| formula | space group | case | lab value | functional | remark | calculated band gap [eV] |
|---|---|---|---|---|---|---|
| trigonal ordered WS₀.₅Se₁.₅ | P3̄m1 | at 1.5 GPa | - | DFT (LDA) | - | 0.52 |
| Ti2SeS | P-6m2 | - | - | r2SCAN+D3(BJ)-ATM | - | 0.00 |
| trigonal NbBiBr | P3m1 | - | - | r2SCAN+rVV10 | - | 0.00 |
| monoclinic zirconium(IV) iodide | C2/c | - | - | PBE0@PBE | - | 3.44 |
| tetragonal TaMoN | P4/nmm | -1.5% biaxial strain in the (110) plane | - | DFT-PBEsol | - | 0.00 |
| cubic ordered Sc₀.₇₅In₀.₂₅N | P4̄3m | - | - | GW (G0W0 from PBEsol) | - | 2.94 |
| SnSi7 | P-43m | - | - | DFT-r2SCAN | - | 0.41 |
| tetragonal lithium alanate | I4₁/a | - | - | GW (G0W0 from PBE) | - | 5.63 |
| hexagonal HfSeTe | P6₃mc | - | - | HSE03 | - | 0.49 |
| rhombohedral Zn₂SnSiO₆ | R3 | +1.2% biaxial strain in the (0001) plane | - | mBJ | - | 4.14 |
| R-diniobium pentoxide | - | +0.5% uniaxial strain along [010] | unstrained Nb2O5 (amorphous): band gap = 3.4 eV | HSE06@PBE | - | 4.06 |
| Ga3Al5As8 | P3m1 | P3m1 order with 38% unlike pairs | - | PW91 | - | 1.07 |
| cubic ordered Sn₀.₁₂₅Si₀.₃₇₅Ge₀.₅ | P4̄3m | - | - | GW (G0W0 from PBEsol) | - | 0.66 |
| monoclinic Y₂GeSiO₇ | Cm | -0.75% biaxial strain in the (010) plane | - | DFT-PBE | - | 4.43 |
| orthorhombic ordered W₀.₅Mo₁.₅N | Imm2 | +3% biaxial strain in the (001) plane | - | DFT-PBE | - | 0.00 |
| hexagonal diamond Si | P63/mmc | - | band gap = 1.2 eV (4-layer polytype, optical transmission) | GW (G0W0 from PBE) | - | 1.02 |
| tetragonal Sr₂HfZrO₆ | P4/mbm | - | - | HSE06@PBE | - | 5.74 |
| CuGeO2 | P4/nmm | - | - | HSEsol | - | 0.00 |
| gallium mononitride | - | -1.2% biaxial strain in the (11-20) plane | unstrained GaN (P63mc): band gap = 3.39 eV (bulk) | GLLB-SC | - | 3.02 |
| orthorhombic CuFeF₄ | Cmmm | - | - | rSCAN | - | 0.00 |
| monoclinic disilver carbonate | - | - | band gap = 2.5 eV (monoclinic) | DFT-r2SCAN | - | 0.81 |
| gray selenium (Se) | - | +1.6% uniaxial strain along [11-20], other dimensions held | unstrained Se (P3121): band gap = 1.85 eV (300 K) | PBE+D3(BJ) | - | 0.44 |
| trigonal SrMg₂Bi₂ | P3̄m1 | - | - | GW (G0W0 from PBE) | - | 0.98 |
| WMoO6 | P21 | +3% uniaxial strain along [010], other dimensions held | - | DFT-PBEsol | doubtful | 1.35 |